First-principles data

When wolframite-type nickel tungsten oxide is calculated with GGA-PBEsol, the Ni spin magnetic moment m$_s$ is 1.44 μB. In experiments on it, the ordered moment is 2.25 μB (single crystal, for Ni, single-crystal neutron diffraction).
We ran RPBE on tetragonal trinickel phosphide and found that its Ni spin magnetic moment m$_s$ is 0.00 μB.
We ran revTPSS on cubic perovskite potassium trifluoronickelate and found that its Ni spin magnetic moment m$_s$ is 1.61 μB. Measurements on KNiF3 (Pm-3m) find an ordered moment of 2.2 μB (cubic, for Ni, 4.2 K).
When NiNb2O6 (space group Pbcn) is calculated with BLYP, the Ni spin magnetic moment m$_s$ is 1.55 μB.
When nickel(II) chromite (space group Fd-3m) is calculated with r²SCAN+D4, the Ni spin magnetic moment m$_s$ is 1.57 μB and the Cr spin magnetic moment m$_s$ is 2.37 μB. In experiments on NiCr2O4 (Fddd), the ordered moment is 1.83 μB (for Ni, 2 K, neutron powder diffraction) and the ordered moment is 1.49 μB (for Cr, 2 K, neutron powder diffraction).
We ran vdW-DF-cx on cubic nickel diselenide and found that its Ni spin magnetic moment m$_s$ is 0.00 μB.
When MgNi3C (space group Pm-3m) is calculated with BEEF-vdW, the Ni spin magnetic moment m$_s$ is 0.00 μB.
When NiSO4·H2O (space group C2/c) is calculated with HSEsol, the Ni spin magnetic moment m$_s$ is 1.73 μB.
When trinickel tellurate (space group R3) is calculated with r²SCAN, the Ni spin magnetic moment m$_s$ is 1.64 μB. In experiments on it, the ordered moment is 2.03 μB (for Ni, neutron powder diffraction).
When CdCl2-type NiCl2 (space group R-3m) is calculated with HSEsol, the Ni spin magnetic moment m$_s$ is 1.65 μB. In the lab, NiCl2 (R-3m) shows an ordered moment of 2.11 μB (CdCl2 type, for Ni).
We ran vdW-DF-cx on Ni2TiIn (space group Fm-3m) and found that its Ni spin magnetic moment m$_s$ is 0.00 μB and its Ti spin magnetic moment m$_s$ is 0.00 μB.
We ran B3LYP on C16 Zr2Ni (space group I4/mcm) and found that its Ni spin magnetic moment m$_s$ is 0.00 μB.